| formula | symmetry | case | method | remark | result | experimental value |
|---|---|---|---|---|---|---|
| Ba2LaMn4O8 (barium lanthanum manganese oxide) | No. 65 | - | DFT-r2SCAN | - | max. atomic spin moment ms 4.260 Bohr magnetons | - |
| CsRb2CrF7 (cesium rubidium chromium fluoride) | No. 127 | - | DFT-r2SCAN | - | max. atomic spin moment ms 1.960 Bohr magnetons | - |
| Li2CoMn3O8 | R-3m | - | DFT-r2SCAN | - | max. atomic spin moment ms 2.334 Bohr magnetons | - |
| Ag2MnO4Si | No. 31 | - | PBE+U | - | max. atomic spin moment ms 4.590 Bohr magnetons | - |
| CrMnO4 | P21/m | +0.8% uniaxial strain along [001] | DFT-PBEsol | - | max. atomic spin moment ms 2.792 Bohr magnetons; ΔE vs. the undeformed cell 0.170 meV/atom; uniaxial stress (tension positive) 0.835 GPa | - |
| Fe3GaO6 | R3 | +0.5% biaxial strain in the (0001) plane | DFT (LDA) | - | max. atomic spin moment ms 3.643 Bohr magnetons | - |
| CaCoO6Si2 | No. 15 | uniaxial strain ∥ [010]: +1% | DFT-PBEsol | - | max. atomic spin moment ms 2.606 Bohr magnetons; ΔE vs. the undeformed cell 0.338 meV/atom; uniaxial stress (tension positive) 1.242 GPa | unstrained CaCoO6Si2 (C2/c): ordered moment 3.3 μB (for Co, neutron powder diffraction) |
| Sr4Mn2V2O9 (strontium manganese vanadium oxide) | No. 69 | - | PBE+U | - | max. atomic spin moment ms 4.300 Bohr magnetons | - |
| SrFe2Nb2O9 (strontium iron niobium oxide) | No. 41 | - | PBE+U | - | max. atomic spin moment ms 4.210 Bohr magnetons | - |
| CaFeO6PbSr | No. 216 | - | MS2 | - | max. atomic spin moment ms 2.804 Bohr magnetons | - |
| AsCCr2Ni | No. 38 | - | DFT-PBE | - | max. atomic spin moment ms 1.240 Bohr magnetons | - |
| CoCu3Al5 | P2/m | at 6 GPa | DFT-PBE | doubtful | max. atomic spin moment ms 0.231 Bohr magnetons | - |
| CuSnO3 (copper metastannate) | No. 155 | - | HSEsol | - | max. atomic spin moment ms 0.670 Bohr magnetons | - |
| rhombohedral bismuth iron oxide | No. 161 | +1.2% equibiaxial strain in (0001) | DFT-PBEsol | - | max. atomic spin moment ms 3.627 Bohr magnetons; ΔE vs. the undeformed cell 3.048 meV/atom; mean biaxial stress (tension positive) 3.602 GPa | BiFeO3 (R3c): ordered moment 3.9 μB (for Fe, give or take 0.2, including the spin that spreads onto neighbouring oxygen, at 5 K, by inelastic neutron scattering, on a single crystal) |
| MnZnSe2 (manganese zinc selenide) | No. 156 | -1.6% equibiaxial strain in (11-20) | DFT-PBEsol | - | max. atomic spin moment ms 4.172 Bohr magnetons; ΔE vs. the undeformed cell 3.420 meV/atom; mean biaxial stress (tension positive) -1.320 GPa | - |
| CrPCl | - | sheet, +3% uniaxial strain in its plane, at right angles to a shortest lattice vector | DFT-PBE | - | max. atomic spin moment ms 2.342 Bohr magnetons; ΔE vs. the undeformed cell 4.566 meV/atom; uniaxial stress (tension positive) 1.471 N/m | - |